PET-OMAD-S (machine-learned potential) gives ZrO2 (Pca21) (at 8 GPa) a cell volume per atom of 10.8 Å3/atom. Measurements on ZrO2 (Pca21) at ambient pressure find a volume of 11.28 Å³/atom (diffraction).
AM05 predicts that SrGa2TiO6 (R32) (on the lattice of SrAl2TiO6) has a calculated E_gap of 2.03 eV.
PET-OMat-S (machine-learned potential) gives GeSi3O8 (C2) a VRH shear modulus G of 34.33 GPa, a Young's modulus (Voigt–Reuss–Hill average) of 60.38 GPa, a Hill-averaged Poisson ratio of -0.120, a polycrystalline longitudinal elastic wave velocity v_l of 4.910 km/s, a v_t (polycrystal) of 3.654 km/s and a Θ_D (elastic) of 470.9 K.
SevenNet-l3i5 (machine-learned potential) gives GeSiTiZr (No. 6) (+1.6% uniaxial strain along [010], other dimensions held) a strain-induced change in total energy of 2.569 meV atom⁻¹ and a stress along the uniaxial loading direction (positive for tension) of 2.934 GPa.
PW91 predicts that strontium titanium tin oxide (Sr₂TiSnO₆) (No. 83) has a conduction-band effective mass of 0.45 mₑ.
GGA-PBEsol gives InAlTe2 (R-3m) (+2.4% uniaxial strain along [11-20], other dimensions held) a mean density of states in a window of roughly ±0.2 eV centred on E_F of 0.237 states/eV per atom, an avg. Fermi velocity v_F of 6.793 10⁵ m/s, a strain-induced change in total energy of 3.700 meV atom⁻¹ and a stress along the uniaxial loading direction (positive for tension) of 1.712 GPa.
MACE-MPA-0 (machine-learned potential) gives bismuth oxyselenide (No. 139) a cell volume per atom of 19.1 Å3/atom. When it is measured, the volume is 18.49 Å³/atom (diffraction).
r²SCAN predicts that intermetallic La₂Ag₄LiMg (No. 123) has a mean density of states in a window of roughly ±0.2 eV centred on E_F of 0.725 states/eV per atom.
r²SCAN predicts that TiSn3O8 (Immm) (-4.5% uniaxial strain along [100]) has a lowest optical phonon frequency at Γ (imaginary shown as negative) of 105.5 cm⁻¹.
r²SCAN gives hafnium tantalum carbide (Hf₃Ta₃C₄) (No. 156) an E_f of -0.66 eV/atom.
GGA-PBE gives BaO₂SSn (No. 123) (at 2.5 GPa) a lattice parameter a of 4.249 Å, a c-axis lattice parameter of 4.998 Å, a D_calc of 5.889 g/cc, an avg. NN distance r_NN of 2.376 Å, a minimum distance from O to its nearest neighbors of 2.125 Å and a d_max from O to its first coordination shell of 2.125 Å.
GW (G0W0 from LDA) predicts that zinc oxide (No. 216) (+3% uniaxial strain along [111]) has a calculated minimum direct band gap of 2.065 eV. In experiments on unstrained ZnO (zinc blende, F-43m), the band gap is 3.27 eV.
GGA-PBEsol gives ScAlN2 (P4/mmm) (+1.2% biaxial strain in the (100) plane) a cell volume per atom of 10.1 Å3/atom.
GGA-PBE predicts that hafnium tungsten selenide (HfWSe₅) (No. 107) has a cell volume per atom of 40.7 Å3/atom.
GGA-PBE gives HfFe6Ge6-type LuMn₆Sn₆ (+1% biaxial strain in the (0001) plane) an ε_⊥ (normal to the (0001) plane) of -0.384 %.
r²SCAN predicts that LiNbO3-type lithium tantalate (+2.4% biaxial strain in the (0001) plane) has a strain-induced change in total energy of 8.710 meV atom⁻¹ and a mean in-plane stress σ_∥ (positive = tensile) of 5.304 GPa.